Calculated properties

Formula, Space group, Functional, Volume [Å³ per atom], experimental value
CaH₂ (calcium hydride), Fm3̄m, DFT-LDA, 12.4, "CaH2 (Pnma): volume = 12.23 Å³/atom (293 K, diffraction)"